Simulation summary

According to PET-OMAD-S (machine-learned potential), As2Ba4S (space group #227) has a volume per atom of 42.7 Å3/atom.

According to DFT-LDA, AlIn3N5Sc (space group #44) has a calculated minimum direct band gap of 0.781 eV.

At the HSE level, Cs2HgSe2 (space group #12) (+2.4% biaxial strain in the (001) plane, other dimensions held) shows a calculated E_g of 2.52 eV. In the lab, unstrained Cs2HgSe2 (Pbam) shows an optical gap of 2.9 eV (powder, diffuse reflectance onset).

At the optB88-vdW level, TaTcIrGa (space group P42/mmc) (on the lattice of TaTcIrAl) shows a calculated E_g of 0.00 eV.

According to MACE-MPA-0 (machine-learned potential), pseudobrookite-type O5Sc2Ti has a VRH shear modulus G of 67.08 GPa, a Young's modulus (Voigt–Reuss–Hill average) of 176.6 GPa, a Poisson's ratio (Hill) of 0.316, a v_L (polycrystal) of 8.425 km/s, a polycrystalline shear wave velocity of 4.368 km/s and a Θ_D (elastic) of 621.3 K.

According to GGA-PBEsol, La5S8Zn (space group #82) has a heat of formation of -1.97 eV/atom.

According to PET-OMat-S (machine-learned potential), Pt6Al (space group R-3) has a lowest optical phonon frequency at Γ (imaginary shown as negative) of -64.90 1/cm.

According to GGA-PBEsol, GaO6Y3 (space group #36) (at 10 GPa) has an average electron effective mass of 0.50 mₑ.

At the GGA-PBEsol level, pseudobrookite-type magnesium dititanate (+1.6% biaxial strain in the (010) plane) shows a volume per atom of 11.5 Å3/atom. As measured, unstrained MgTi2O5 (Cmcm) has a volume of 11.37 Å³/atom (diffraction).

According to HSE, Tl2PbMo2O8 (space group R-3m) has a calculated minimum direct band gap of 4.346 eV.

At the GGA-PBEsol level, Bi2FInO4 (space group #12) (-1.6% biaxial strain in the (001) plane) shows a volume per atom of 13.6 Å3/atom.

According to HSE, F3HLi4 (space group #221) (remark: doubtful: the differences between the cells may be largely numerical noise or rounding) has a direction-averaged hole mass m_h (harmonic mean) of 2.102 mₑ.

At the MACE-MPA-0 (machine-learned potential) level, Fe4Pd3 (space group #139) shows an elastic stiffness constant C44 of 89.57 GPa, a Poisson's ratio (Hill) of 0.327, a v_L (polycrystal) of 5.068 km/s, a polycrystalline shear wave velocity of 2.571 km/s and a Θ_D (elastic) of 358.0 K.

At the AM05 level, O6Pb2RuTa (space group #123) (-1% biaxial strain in the (110) plane) shows a density of states N(E) averaged over approximately E_F ± 0.2 eV of 0.379 states/eV per atom, a spin polarisation near the Fermi level of -19.59 % and a maximum site-projected spin moment of 0.495 μB.

At the HSE06@PBE level, Mg2O3Zn (space group #139) (-1% biaxial strain in the (100) plane) shows a calculated minimum direct band gap of 5.162 eV.

According to MACE-MPA-0 (machine-learned potential), Ni2Ti2Zn3 (space group #12) (remark: without LO-TO splitting) has a highest phonon wavenumber at q = 0 (without LO–TO splitting) of 257 1/cm.

At the DFT-LDA level, C18H16N4O2 (space group #2) (at 6 GPa) shows an average electron effective mass of 3.87 mₑ.

At the r²SCAN+D3(BJ) level, Ge4H11NO2Te (space group #31) shows an average electron effective mass of 1.08 mₑ.

At the HSE level, InNZr2 MAX phase shows a density of states N(E) averaged over approximately E_F ± 0.2 eV of 0.344 states/eV per atom.

At the r²SCAN level, palmierite-type strontium orthovanadate (+3% biaxial strain in the (0001) plane) shows a calculated minimum direct band gap of 4.152 eV. As measured, unstrained Sr3V2O8 (R-3m) has an optical gap of 3.75 eV (powder, diffuse reflectance edge).

According to r²SCAN, BN3Zr4 (space group #221) (at 2 GPa) has a volume per atom of 12.5 Å3/atom.

According to SCAN, zinc(II) bromide (space group #122) has a calculated E_g of 3.84 eV.

At the HSE level, Ba2Cs2STe2 (space group #12) (on the lattice of Cs2Pb2STe2) shows an average electron effective mass of 0.32 mₑ.

At the HSE level, Ag2Al6NiRu (space group #38) shows a density of states N(E) averaged over approximately E_F ± 0.2 eV of 0.272 states/eV per atom.

According to evGW@r²SCAN, Cu2S2SnTe (space group #44) has a calculated E_g of 0.19 eV.

At the MACE-MPA-0 (machine-learned potential) level, Br2I2OW (space group #1) (remark: doubtful: it includes the strain energy of another functional's geometry) shows a ΔE vs. C2/m order of -14.69 meV atom⁻¹.

At the r²SCAN level, Si7GeSn6 (space group Imm2) (at 8 GPa) shows a volume per atom of 23.8 Å3/atom.

According to r²SCAN, BiO4Y (space group #141) (-2.4% biaxial strain in the (001) plane, other dimensions held) has a calculated E_g of 1.42 eV.

According to GGA-PBEsol, AgAsCu2Se4 (space group #111) has a unit-cell parameter a of 5.304 Å, a c of 5.654 Å, a mass density of 6.533 g/cm3 and a mean nearest-neighbour distance of 2.488 Å.

According to GGA-PBEsol, beta-CCuNS (space group #186) has a direction-averaged hole mass m_h (harmonic mean) of 0.717 mₑ.

At the sX-LDA level, AgCu2PTe4 (space group #42) shows a calculated E_g of 0.44 eV.

At the Stillinger-Weber (force field) level, Hg5Se4Te (space group #160) (+1.5% biaxial strain in the (0001) plane) shows a volume per atom of 29.7 Å3/atom.